DFT results

AsGaGeS (P3m1, #156) by PET-OMAD-S+D3(BJ) (machine-learned potential) -> elastic stiffness c44 22.40 GPa, polycrystalline Poisson's ratio ν (Hill average) 0.217
Mo2W5 (R-3m, #166) by EAM (force field) -> elastic stiffness c44 149.2 GPa, polycrystalline Poisson's ratio ν (Hill average) 0.285, longitudinal wave velocity of the polycrystalline aggregate 5.438 km s⁻¹, vt (polycrystal) 2.982 km s⁻¹, θD from the mean sound velocity 393.7 K
CuHf2In (P4/mmm, #123) by PET-OMat-S (machine-learned potential) -> elastic stiffness c44 54.29 GPa, polycrystalline Poisson's ratio ν (Hill average) 0.341, longitudinal wave velocity of the polycrystalline aggregate 3.718 km s⁻¹, vt (polycrystal) 1.827 km s⁻¹, θD from the mean sound velocity 228.1 K
CuPSSi (R3m, #160) by PET-OMAD-S (machine-learned potential) -> elastic stiffness c44 40.18 GPa, polycrystalline Poisson's ratio ν (Hill average) 0.309, longitudinal wave velocity of the polycrystalline aggregate 6.442 km s⁻¹, vt (polycrystal) 3.384 km s⁻¹, θD from the mean sound velocity 434.8 K
Hg6MgSe6Te (R3m, #160) by GGA-PBEsol -> elastic stiffness c44 11.68 GPa, polycrystalline Poisson's ratio ν (Hill average) 0.371, longitudinal wave velocity of the polycrystalline aggregate 3.017 km s⁻¹, vt (polycrystal) 1.367 km s⁻¹, θD from the mean sound velocity 148.8 K
Ga5P2Sb3 (R3m, #160) by GGA-PBEsol -> elastic stiffness c44 32.10 GPa, polycrystalline Poisson's ratio ν (Hill average) 0.249, Vickers hardness HV from an empirical formula 5.498 GPa, longitudinal wave velocity of the polycrystalline aggregate 4.603 km s⁻¹, vt (polycrystal) 2.661 km s⁻¹, θD from the mean sound velocity 300.6 K
GaIn3N3As (P3m1) by GGA-PBEsol -> elastic stiffness c44 15.10 GPa, polycrystalline Poisson's ratio ν (Hill average) 0.381, longitudinal wave velocity of the polycrystalline aggregate 4.657 km s⁻¹, vt (polycrystal) 2.044 km s⁻¹, θD from the mean sound velocity 267.6 K
Ce2O6PdZn (R-3, #148) by r2SCAN meta-GGA (remark: doubtful: the cell is unstable against strain in DFT) -> elastic stiffness c44 28.53 GPa, polycrystalline Poisson's ratio ν (Hill average) 0.311, longitudinal wave velocity of the polycrystalline aggregate 3.591 km s⁻¹, vt (polycrystal) 1.879 km s⁻¹, θD from the mean sound velocity 269.0 K
CoCu2In (P4/mmm, #123) by MACE-MPA-0 (machine-learned potential) -> elastic stiffness c44 74.46 GPa, polycrystalline Poisson's ratio ν (Hill average) 0.328, longitudinal wave velocity of the polycrystalline aggregate 4.493 km s⁻¹, vt (polycrystal) 2.274 km s⁻¹, θD from the mean sound velocity 315.8 K
CuIrMo3Ti3 (R3, #146) by PET-MAD-S 1.6 (machine-learned potential) -> elastic stiffness c44 95.27 GPa, polycrystalline Poisson's ratio ν (Hill average) 0.304, longitudinal wave velocity of the polycrystalline aggregate 5.553 km s⁻¹, vt (polycrystal) 2.944 km s⁻¹, θD from the mean sound velocity 397.1 K
Hf2MnRh (P4/mmm) by SevenNet-l3i5 (machine-learned potential) -> elastic stiffness c44 11.58 GPa, polycrystalline Poisson's ratio ν (Hill average) 0.445, longitudinal wave velocity of the polycrystalline aggregate 3.720 km s⁻¹, vt (polycrystal) 1.171 km s⁻¹, θD from the mean sound velocity 154.6 K
N5Nb3TaV (P3m1, #156) by PET-OMat-S (machine-learned potential) -> elastic stiffness c44 182.5 GPa, polycrystalline Poisson's ratio ν (Hill average) 0.231, longitudinal wave velocity of the polycrystalline aggregate 8.107 km s⁻¹, vt (polycrystal) 4.794 km s⁻¹, θD from the mean sound velocity 719.4 K
CuOTeY (P4/nmm, #129) by SevenNet-0 (machine-learned potential) -> elastic stiffness c44 12.50 GPa, polycrystalline Poisson's ratio ν (Hill average) 0.371, longitudinal wave velocity of the polycrystalline aggregate 4.142 km s⁻¹, vt (polycrystal) 1.877 km s⁻¹, θD from the mean sound velocity 236.2 K
Rb3Cd2Cl7 (I4/mmm) by SevenNet-0 (machine-learned potential) -> elastic stiffness c44 4.56 GPa, polycrystalline Poisson's ratio ν (Hill average) 0.352, longitudinal wave velocity of the polycrystalline aggregate 3.136 km s⁻¹, vt (polycrystal) 1.499 km s⁻¹, θD from the mean sound velocity 159.0 K
AuCu2Sn (I-4m2) by PET-OMat-S (machine-learned potential) -> elastic stiffness c44 16.50 GPa, polycrystalline Poisson's ratio ν (Hill average) 0.452, longitudinal wave velocity of the polycrystalline aggregate 3.212 km s⁻¹, vt (polycrystal) 0.953 km s⁻¹, θD from the mean sound velocity 127.7 K
I6MnSr2 (P-31m, #162) by rVV10 -> elastic stiffness c44 4.59 GPa, largest local spin magnetic moment μ_spin 4.551 μB, polycrystalline Poisson's ratio ν (Hill average) 0.309
LaScPtSi2 (I-4m2) by PET-MAD-S 1.6 (machine-learned potential) -> elastic stiffness c44 47.95 GPa, polycrystalline Poisson's ratio ν (Hill average) 0.283, longitudinal wave velocity of the polycrystalline aggregate 4.681 km s⁻¹, vt (polycrystal) 2.576 km s⁻¹, θD from the mean sound velocity 315.5 K
Ga2MgTi (P4/mmm, #123) by MACE-MPA-0 (machine-learned potential) -> elastic stiffness c44 67.97 GPa, polycrystalline Poisson's ratio ν (Hill average) 0.230, longitudinal wave velocity of the polycrystalline aggregate 5.532 km s⁻¹, vt (polycrystal) 3.278 km s⁻¹, θD from the mean sound velocity 425.2 K
CaCu2S4Si (I-42m, #121) by PET-MAD-S 1.6 (machine-learned potential) -> elastic stiffness c44 28.93 GPa, polycrystalline Poisson's ratio ν (Hill average) 0.365, longitudinal wave velocity of the polycrystalline aggregate 5.010 km s⁻¹, vt (polycrystal) 2.307 km s⁻¹, θD from the mean sound velocity 287.9 K
ClCs3I2 (P-3m1, #164) by MACE-MPA-0 (machine-learned potential) -> elastic stiffness c44 5.23 GPa, polycrystalline Poisson's ratio ν (Hill average) 0.299, longitudinal wave velocity of the polycrystalline aggregate 1.929 km s⁻¹, vt (polycrystal) 1.032 km s⁻¹, θD from the mean sound velocity 90.95 K
lithium niobate-type MgO3Ti by PET-OMat-S (machine-learned potential) -> elastic stiffness c44 60.94 GPa, polycrystalline Poisson's ratio ν (Hill average) 0.290, longitudinal wave velocity of the polycrystalline aggregate 8.132 km s⁻¹, vt (polycrystal) 4.426 km s⁻¹, θD from the mean sound velocity 670.8 K; vs measured: MgO3Ti (R-3): Debye temperature = 687 K (from elastic constants, from the density and sound velocities measured by Liebermann); MgO3Ti (ilmenite structure, R-3): longitudinal speed of sound = 8.38 km/s (polycrystal), transverse speed of sound = 4.49 km/s (polycrystal)
AlAuCuHf (F-43m, #216) by HSE06 hybrid DFT -> elastic stiffness c44 54.09 GPa, polycrystalline Poisson's ratio ν (Hill average) 0.385, longitudinal wave velocity of the polycrystalline aggregate 4.069 km s⁻¹, vt (polycrystal) 1.757 km s⁻¹, θD from the mean sound velocity 232.2 K
AsTaY (I4/mmm, #139) by PET-OMAD-S (machine-learned potential) -> elastic stiffness c44 64.50 GPa, polycrystalline Poisson's ratio ν (Hill average) 0.305
AuInMg2 (P4/mmm, #123) by PET-OMAD-S (machine-learned potential) -> elastic stiffness c44 29.58 GPa, polycrystalline Poisson's ratio ν (Hill average) 0.342, longitudinal wave velocity of the polycrystalline aggregate 3.489 km s⁻¹, vt (polycrystal) 1.710 km s⁻¹, θD from the mean sound velocity 213.4 K